First-principles data

PET-OMat-S (machine-learned potential) run on Ta6NbC7 in Immm, ε_biax = -1% in the (010) plane finished: volume = 11.1 Å³ per atom
PBEsol run on Fe3Co4PtPd4 in Pmm2, ε_biax = -0.75% in the (010) plane finished: net moment = 1.44 μB per atom
PBEsol run on ordered W0.875Mo0.125 in Pm-3 finished: lattice constant a = 5.027 Å, density = 18.07 g/cm³, mean distance to the nearest neighbour = 2.588 Å
MACE-MPA-0 (machine-learned potential) run on AuAgSb3 in C2 finished: lowest optical phonon at the zone centre (negative if imaginary) = 25.52 cm⁻¹
PBEsol run on Hf2Au in I4/mmm finished: resistivity times mean free path, ρλ (in the basal plane) = 18.84 10⁻¹⁶ Ω m², resistivity times mean free path, ρλ (along c) = 21.14 10⁻¹⁶ Ω m²
HSE06@PBE run on InGa2AlSe4 in P3m1, ε_biax = +2% in the (0001) plane finished: calculated smallest direct gap = 1.107 eV
GFN1-xTB (tight binding) run on ordered Ge0.375Si0.625 in Cm finished: volume = 22.8 Å³ per atom
rev-vdW-DF2 run on CuBiS3 in R3c, at 6 GPa (remark: doubtful) finished: density of states within about 0.2 eV of the Fermi level = 0.491 states/eV per atom
MACE-MPA-0 (machine-learned potential) run on TaSi in P63/mmc (remark: without LO-TO splitting) finished: top optical phonon = 437 cm⁻¹
PBEsol run on Cd2As3I in C2/c, ε_biax = +4.5% in the (001) plane finished: longest distance from As to its first shell of neighbours = 2.736 Å, strain normal to the (001) plane = -3.056 %
PBEsol run on Ti2V2GeSi in P4mm finished: volume = 14.4 Å³ per atom
r2SCAN+D3(BJ)-ATM run on Al2NP in R3m, +1.6% strain applied along the [1-100] axis (remark: without LO-TO splitting) finished: top optical phonon = 663 cm⁻¹
HSE06 run on In2GaAlAs4 in Pm, +3% biaxial strain in the (100) plane, other dimensions held finished: calculated band gap = 0.39 eV
PET-OMat-S (machine-learned potential) run on high tridymite (silica), +3% shear, axes [1-100] and [11-20] finished: energy relative to the unstrained cell = 2.464 meV/atom, shear stress = 1.521 GPa
PBE+D3(BJ) run on tin monoxide in Cmc21 finished: lattice constant a = 4.585 Å, lattice constant b = 5.146 Å, lattice constant c = 11.87 Å, density = 6.388 g/cm³, mean distance to the nearest neighbour = 2.168 Å, shortest distance from O to its first shell of neighbours = 2.167 Å [experiment: a = 5, b = 5.72, c = 11.12 Å (diffraction, on the paper's own axes); SnO (tP4, P4/nmm): density 6.45 g/cm³]
SCAN run on HfZrTi2S8 in P2/m finished: hole mass (harmonic mean over directions) = 0.656 m_e
PBE run on indium(I) iodide, 2D sheet finished: calculated band gap = 2.13 eV
LDA run on TiWCo3Al3 in R-3m (remark: doubtful: it includes the strain energy of another functional's geometry) finished: energy of formation = -0.19 eV per atom
PBE run on alpha-germanium telluride, at p = 1 GPa finished: change in volume = -2.793 %
PBE run on Cd5HgSTe5 in Cm (remark: doubtful: the gap is so narrow that the bands may be inverted) finished: hole mass (harmonic mean over directions) = 0.086 m_e
AM05 run on BiScSeTe2, 2D sheet, +1.2% uniaxial strain along the shortest lattice vector finished: ionization potential = 5.40 eV
rev-vdW-DF2 run on Sc2Ge2Te5 in P-3m1, +4.5% biaxial (0001) strain at constant perpendicular cell length finished: energy relative to the unstrained cell = 30.98 meV/atom, mean in-plane stress, positive in tension = 3.504 GPa
PBE run on Pt2IrNiGe4 in Pm, at p = 1.5 GPa finished: density of states within about 0.2 eV of the Fermi level = 0.319 states/eV per atom
PBE+D3(BJ) run on rock-salt rubidium bromide, ε_biax = +2% in the (001) plane finished: calculated smallest direct gap = 4.317 eV [experiment: unstrained RbBr (NaCl structure, Fm-3m): band gap 7.51 eV]
PW91 run on NaLiCu2Se2 in P4mm, +3% strain applied along the [001] axis finished: volume = 18.6 Å³ per atom
AM05 run on CuAlTi2O6 in R3 (remark: doubtful) finished: mean electron mass = 3.09 electron masses
PBEsol run on ordered Mg0.25Cd0.75Te in Cm, ε_biax = +1.2% in the (010) plane finished: volume = 34.1 Å³ per atom
SevenNet-0 (machine-learned potential) run on BaSnRu2O6 in Imm2 finished: lowest optical phonon at the zone centre (negative if imaginary) = 87.99 cm⁻¹
PBE run on Ba2SrHf3O9 in P-3m1 (remark: doubtful) finished: hole mass (harmonic mean over directions) = 1.230 m_e
PBEsol run on TiMoCo in Ima2, +2.4% biaxial (100) strain at constant perpendicular cell length finished: density of states within about 0.2 eV of the Fermi level = 1.111 states/eV per atom, energy relative to the unstrained cell = 23.57 meV/atom, mean in-plane stress, positive in tension = 10.79 GPa
PBE+D3(BJ) run on W3MoS3Se5 in Cm, +1.6% biaxial strain in the (100) plane, other dimensions held finished: energy relative to the unstrained cell = 7.244 meV/atom, mean in-plane stress, positive in tension = 3.851 GPa
PBEsol run on TaVGe2Si2 in Cm finished: density = 8.371 g/cm³, mean distance to the nearest neighbour = 2.608 Å, lattice constant a = 8.760 Å, lattice constant b = 3.245 Å, lattice constant c = 6.510 Å, β of the conventional cell = 111.7 °